First-principles data

C13H11Br2N2Sb (space group #8) (4 GPa) was studied in PET-MAD-S 1.6 (machine-learned potential), where its V/N equals 10.2 Å3/atom. In experiments on C13H11Br2N2Sb (Cm) at ambient pressure, the volume is 12.23 Å³/atom (120 K, diffraction).